Calculated properties

[PET-OMat-S (machine-learned potential)] Zr3VC4 [Pm-3m]: aggregate compressional wave velocity VP = 8.316 km s⁻¹, vt (polycrystal) = 5.034 km s⁻¹, θD from the mean sound velocity = 721.1 K
[SevenNet-l3i5 (machine-learned potential)] TmN (thulium mononitride) [Fm-3m]: aggregate compressional wave velocity VP = 5.562 km s⁻¹, vt (polycrystal) = 3.371 km s⁻¹, θD from the mean sound velocity = 461.1 K
[EAM (force field)] austenite (elemental iron) (remark: not the ground state): aggregate compressional wave velocity VP = 3.000 km s⁻¹, vt (polycrystal) = 1.278 km s⁻¹, θD from the mean sound velocity = 186.6 K [expt.: Fe (Im-3m): longitudinal speed of sound 5.85 km/s (plate (bulk) velocity), transverse speed of sound 3.24 km/s (polycrystal, 295 K); Fe (phase not stated): Debye temperature 472 K (from elastic constants, T to 0 K)]
[BLYP] beta-HgS [F-43m]: aggregate compressional wave velocity VP = 3.026 km s⁻¹, vt (polycrystal) = 1.493 km s⁻¹, θD from the mean sound velocity = 162.3 K [expt.: HgS (cinnabar, P3121): longitudinal speed of sound 2.4 km/s, transverse speed of sound 1.27 km/s; HgS (phase not stated): Debye temperature 152 K (calorimetric, extrapolated to 0 K)]
[r²SCAN] rock-salt AlP [Fm-3m]: aggregate compressional wave velocity VP = 7.842 km s⁻¹, vt (polycrystal) = 4.306 km s⁻¹, θD from the mean sound velocity = 566.8 K [expt.: AlP (F-43m): Debye temperature 687 K (300 K)]
[SevenNet-l3i5 (machine-learned potential)] Fe₄N (tetrairon mononitride) [Pm-3m]: aggregate compressional wave velocity VP = 8.939 km s⁻¹, vt (polycrystal) = 2.655 km s⁻¹, θD from the mean sound velocity = 416.5 K
[EAM (force field)] Pt3Fe [Pm-3m], on the lattice of Ni3Fe: aggregate compressional wave velocity VP = 5.526 km s⁻¹, vt (polycrystal) = 1.622 km s⁻¹, θD from the mean sound velocity = 246.8 K
[PET-OMat-S (machine-learned potential)] CoSnF₆ [Fm-3m]: aggregate compressional wave velocity VP = 5.717 km s⁻¹, vt (polycrystal) = 2.969 km s⁻¹, θD from the mean sound velocity = 388.4 K
[MACE-MPA-0 (machine-learned potential)] La₂ScAlO₆ [Fm-3m]: aggregate compressional wave velocity VP = 7.011 km s⁻¹, vt (polycrystal) = 3.860 km s⁻¹, θD from the mean sound velocity = 557.5 K
[PBEsol] Fe₂SbTe [P-6m2]: aggregate compressional wave velocity VP = 4.942 km s⁻¹, vt (polycrystal) = 2.820 km s⁻¹, θD from the mean sound velocity = 364.1 K
[PET-OMat-S (machine-learned potential)] Co₃Au [Pm-3m]: aggregate compressional wave velocity VP = 4.924 km s⁻¹, vt (polycrystal) = 2.671 km s⁻¹, θD from the mean sound velocity = 380.7 K
[MACE-MPA-0 (machine-learned potential)] DyPtBi [F-43m]: aggregate compressional wave velocity VP = 3.369 km s⁻¹, vt (polycrystal) = 1.699 km s⁻¹, θD from the mean sound velocity = 193.2 K